First-principles data

B2 caesium chloride was studied in optB86b-vdW, where its mean atomic volume equals 34 Å³/atom. Experiment gives it a volume of 34.84 Å³/atom (diffraction).